Computed values

When In2GaP3 (space group P3m1) (-2.25% (0001) biaxial strain) is calculated with GW (G0W0 from PBE), the theoretical smallest direct gap is 1.226 eV.
We ran M08-HX on La2YScO6 (space group P1) and found that its theoretical smallest direct gap is 8.032 eV.
When Rb2Li2TeSe (space group Imma) is calculated with mBEEF, the theoretical smallest direct gap is 3.138 eV.
We ran r²SCAN on ordered MgS0.25Se0.75 (space group Pm-3m) (at 6 GPa) and found that its theoretical smallest direct gap is 2.709 eV.
When Cs2GeClBr5 (space group I4mm) is calculated with TASK, the theoretical smallest direct gap is 2.172 eV.
When Ca3ZnN2O (space group P4/mmm) is calculated with HSE06, the theoretical smallest direct gap is 2.144 eV.
When chalcopyrite AgAlS2 (at 1.5 GPa) is calculated with r2SCANh, the theoretical smallest direct gap is 3.256 eV. Experimentally, AgAlS2 (I-42d) at ambient pressure has a band gap of 3.13 eV (single crystal, room-temperature gap).
We ran HSE06 on Pb2MgSnS4 (space group P2/m) (same cell size and shape as Pb2MgSnSe4) and found that its theoretical smallest direct gap is 0.690 eV.
We ran HSE06 on CsKMg2As2 (space group P4mm) and found that its theoretical smallest direct gap is 1.788 eV.
We ran HSE06 on NaLiCdO2 (space group C2/m) ((001) biaxial strain, ε∥ = +2.25%, ε⊥ = 0) and found that its theoretical smallest direct gap is 2.376 eV and its avg. in-plane stress (+ = tension) is 3.583 GPa.
When MgAg2SiSSe3 (space group Cm) is calculated with LDA, the theoretical smallest direct gap is 0.711 eV.
We ran HISS on CsH2I (space group Pmmn) (+0.8% (001) biaxial strain) and found that its theoretical smallest direct gap is 5.860 eV.
When Na6OSI2 (space group Fm-3m) is calculated with PBEsol+D3(BJ), the theoretical smallest direct gap is 2.628 eV.
When ZnSiPAs (space group I2_12_12_1) is calculated with rSCAN, the theoretical smallest direct gap is 1.509 eV.
We ran LDA on RbScTe2 (space group P63/mmc) (on the lattice of RbYTe2) and found that its theoretical smallest direct gap is 1.343 eV.
When BaAu2SiTe3Se (space group P1) (+0.8% strain applied along the [100] axis) is calculated with MVS, the theoretical smallest direct gap is 1.014 eV.
We ran HSE06 on BaTe3 (space group P-42_1m) (remark: doubtful: the result may owe much to the strain of another method's geometry) and found that its theoretical smallest direct gap is 1.225 eV.
When BN (space group P-6m2) (+1% strain applied along the [0001] axis) is calculated with DD-PBE0, the theoretical smallest direct gap is 6.710 eV. In experiments on BN (hexagonal (layered), P63/mmc), the smallest direct gap is 6.42 eV (film, 300 K, photocurrent excitation spectroscopy).
When LaH2I (space group P-3m1) (+1.8% shear strain between [11-20] and [0001]) is calculated with HSE06+D3, the theoretical smallest direct gap is 3.501 eV, the ΔE vs. the undeformed cell is 0.075 meV per atom and the shearing stress is 0.076 GPa.
When gamma-WO3 is calculated with r2SCAN0+SOC (remark: doubtful: this method may have relaxed the cell to another structure than the given one), the theoretical smallest direct gap is 3.894 eV. When it is measured, the smallest direct gap is 3.5 eV (direct optical gap, photoelectrochemical).
We ran r2SCAN0 on gamma′-GaSe (space group R-3m) (at 3 GPa) and found that its theoretical smallest direct gap is 2.624 eV. Experimentally, GaSe (ε, P-6m2) at ambient pressure has a smallest direct gap of 2.03 eV (single crystal, optical absorption).
When ordered Ga0.5Al0.5N (space group R3m) (-1% (0001) biaxial strain) is calculated with HSE06, the theoretical smallest direct gap is 4.097 eV.
We ran rSCAN on YScIn2N4 (space group P4mm) and found that its theoretical smallest direct gap is 1.062 eV.
We ran M11 on GeSi5 (space group P3m1) (at 1 GPa) and found that its theoretical smallest direct gap is 6.261 eV.
When P2SSe2 (space group C2/m) is calculated with LDA, the theoretical smallest direct gap is 0.273 eV.
When ordered Mg0.25Zn0.75O (space group P-4m2) (+1% (001) biaxial strain) is calculated with TPSS, the theoretical smallest direct gap is 1.260 eV. Measurements on Mg0.25Zn0.75O (alloy, P63mc) find a band gap of 3.83 eV (film, optical absorption).
When InGa3P2As2 (space group Cm) is calculated with HSE06, the theoretical smallest direct gap is 1.509 eV.
When Li7O2I3 (space group I4/mmm) (same cell size and shape as Li7O2Br3) is calculated with r²SCAN, the theoretical smallest direct gap is 5.090 eV.
We ran HSEsol on CaAgSCl (space group R-3m) (on the lattice of CaAgSeCl) and found that its theoretical smallest direct gap is 2.779 eV.
We ran LC-ωPBE on SnSi2Ge3 (space group Cm) (+2% (001) biaxial strain) and found that its theoretical smallest direct gap is 5.379 eV.
We ran HISS on RbTaF6 (space group Fm-3m) (-1% strain applied along the [001] axis) and found that its theoretical smallest direct gap is 9.890 eV.
We ran r²SCAN on Li4Zr2Se3S3 (space group Cm) and found that its theoretical smallest direct gap is 1.563 eV.